Simulation summary

Crystal & Space group & Case & Method & Remark & Result & measured \\
\hline
orthorhombic CsPbBr3 & Pnma & -0.8% uniaxial strain along [010] & MACE-MPA-0 (machine-learned potential) & - & volume per atom 40.7 Å3/atom & unstrained CsPbBr3 (Pnma): volume 39.83 Å³/atom (diffraction) \\
ordered Mg$_{0.25}$Hg$_{0.75}$Te & P$\bar{4}$3m & - & HSE06 & - & calculated band gap E$_g$ 0.71 eV & - \\
CuIn$_5$ & P4/mmm & - & PET-MAD-S 1.6 (machine-learned potential) & - & volume per atom 22.9 Å3/atom & - \\
MnFePtCo & Imm2 & -1.2% uniaxial strain along [100] & HSE12s & doubtful: it relaxed to a cell whose proportions differ from the given one's by over 8% & volume per atom 14.7 Å3/atom & - \\